Calculated properties

orthorhombic TiWN<sub>2</sub> [No. 25] by HSE06 => computed VBM–CBM gap 0.00 eV
rhombohedral HgZnSTe [No. 160], at 2 GPa by LDA => atomic volume 24.7 Å³ per atom
orthorhombic CdSn<sub>2</sub>ZnO<sub>4</sub> [No. 25], at 6 GPa by revPBE+D3(BJ) (remark: doubtful: it relaxed to a cell whose proportions differ from the given one's by over 8%) => atomic volume 14.4 Å³ per atom
InS, 2D form, under an in-plane biaxial strain of +1% by PBE (remark: doubtful) => CBM effective mass 0.42 mₑ
CoAg2Cu [Pmm2], -3% biaxial strain in the (001) plane by PBEsol => atomic volume 13.7 Å³ per atom
C40 TaSi<sub>2</sub> [No. 181], +3% axial strain along [1-100] at fixed cross-section by PBE => computed VBM–CBM gap 0.00 eV; vs measured: unstrained TaSi2 (P6422): band gap 0 eV (a metal, no gap)
orthorhombic Hf<sub>2</sub>GeSiO<sub>8</sub> [No. 65] by PBEsol => atomic volume 10.5 Å³ per atom
rhombohedral ScAlN<sub>2</sub> [No. 160] by PET-OMat-S (machine-learned potential) => atomic volume 12.7 Å³ per atom
rhombohedral SrAl<sub>2</sub>ZrO<sub>6</sub> [No. 155], at 6 GPa by LAK => computed VBM–CBM gap 4.08 eV
orthorhombic FeS<sub>2</sub> by r2SCAN+SOC => atomic volume 13.5 Å³ per atom; vs measured: volume 13.61 Å³/atom (diffraction)
Pb2STe [Pm] by PBEsol => computed VBM–CBM gap 0.42 eV
tetragonal Cs<sub>2</sub>SnCdCl<sub>6</sub> [No. 123] by LDA => computed VBM–CBM gap 0.00 eV